Computed values

BeZnS2 (P-4m2, tetragonal) was studied in HSE06+BSE, where its refractive index at 589 nm with excitons equals 2.576.
TiPt5P (P4/mmm, tetragonal) was studied in PET-OMat-S (machine-learned potential), where its lowest optical phonon at the zone centre (negative if imaginary) equals 73.07 cm⁻¹.
Y3PdAg2 (P4/mmm, tetragonal) was studied in HSE06 hybrid DFT (remark: without LO-TO splitting), where its highest zone-center phonon equals 156 cm⁻¹.
Y2S3 (P-3m1) was studied in r2SCAN meta-GGA, where its lowest optical phonon at the zone centre (negative if imaginary) equals 91.33 cm⁻¹.
Within PET-OMAD-S (machine-learned potential), K2Na2SeTe (P4mm) (remark: without LO-TO splitting) is found to have a highest zone-center phonon of 195 cm⁻¹.
hexagonal molybdenum monophosphide (+1% biaxial strain in the (0001) plane) was studied in MS2, where its volume equals 14.6 Å³ per atom. When unstrained MoP (P-6m2) is measured, the volume is 14.35 Å³/atom (diffraction).
Within r2SCAN meta-GGA, MgPb2SnTeS3 (Pm, monoclinic) is found to have a formation energy of -0.73 eV per atom.
ordered Sr0.5Ca0.5HfN2 (P4mm, tetragonal) (-0.8% biaxial strain in the (001) plane) was studied in DFT (PBEsol), where its energy relative to the unstrained cell equals 1.334 meV/atom and its mean in-plane stress, positive in tension equals -1.682 GPa.
LaYSbO2 (I4mm) was studied in MACE-MPA-0 (machine-learned potential) (remark: without LO-TO splitting), where its highest zone-center phonon equals 473 cm⁻¹.
Mo3Ag (P2/m, monoclinic) was studied in WC (remark: without LO-TO splitting), where its highest zone-center phonon equals 239 cm⁻¹.
Within HSE06 hybrid DFT, ordered Sc0.5Ga0.5N (P2/m, monoclinic) (+2.4% biaxial strain in the (100) plane, other dimensions held) (remark: without LO-TO splitting) is found to have a highest zone-center phonon of 694 cm⁻¹.
Ga5InN6 (P3m1, trigonal) was studied in DFT (PBEsol) (remark: without LO-TO splitting), where its highest zone-center phonon equals 721 cm⁻¹.
Within GW (G0W0 from HSE06), Mg4SSe3 (Cm) is found to have a calculated band gap of 4.74 eV.
ordered Ba0.5Sr0.5MgSi0.25Ge0.75 (I4mm, tetragonal) was studied in optB86b-vdW (remark: doubtful: it includes the strain energy of another functional's geometry), where its formation energy equals -0.56 eV per atom.
germanium(IV) selenide (P3_121, trigonal) was studied in DD-RSH-CAM, where its calculated band gap equals 2.26 eV. Experimentally, GeSe2 (amorphous) has an optical gap of 2.24 eV (298 K, approximate).
BaBiAsO6 (P312, trigonal) (on the lattice of SrBiAsO6) was studied in r2SCAN meta-GGA, where its lowest optical phonon at the zone centre (negative if imaginary) equals 75.79 cm⁻¹, its mean electronic relative permittivity equals 3.894, its long-wavelength refractive index (mean over directions) equals 1.973 and its birefringence (extraordinary less ordinary index) equals -0.266.
Within MACE-MPA-0 (machine-learned potential), Zr2Sn (I4/mmm, tetragonal) (remark: without LO-TO splitting) is found to have a highest zone-center phonon of 175 cm⁻¹.
Within r2SCAN meta-GGA, Ti2Cr2CN (Imma, orthorhombic) is found to have a calculated band gap of 0.00 eV.
SrLa2SnO6 (R-3, rhombohedral) (-3% uniaxial strain along [11-20]) was studied in HSE06 hybrid DFT, where its calculated smallest direct gap equals 5.948 eV.
ordered ZnSiP1.5Sb0.5 (C2, monoclinic) was studied in DFT (PBEsol), where its electron effective mass equals 0.27 electron masses.
Within DD-RSH-CAM, Rb2LiYBr6 elpasolite (Fm-3m) is found to have a calculated band gap of 6.90 eV.
YRu2Cu2C (P4/mmm) was studied in HSE06 hybrid DFT, where its density of states within about 0.2 eV of the Fermi level equals 0.427 states/eV per atom, its shear modulus (Hill average) equals 59.61 GPa, its Young's modulus (Hill average) equals 161.2 GPa, its elastic constant C11 equals 380.2 GPa, its elastic constant C12 equals 88.72 GPa and its elastic constant C13 equals 121.3 GPa.
Within AM05, BaBi2Al2O7 (R32, rhombohedral) (+1.5% biaxial strain in the (0001) plane) is found to have an energy relative to the unstrained cell of 3.136 meV/atom and a mean in-plane stress, positive in tension of 1.810 GPa.
Within r2SCAN meta-GGA, Mg2Cd3S3Se2 (R3m) (-1.5% biaxial strain in the (0001) plane) is found to have an energy relative to the unstrained cell of 3.447 meV/atom and a mean in-plane stress, positive in tension of -1.452 GPa.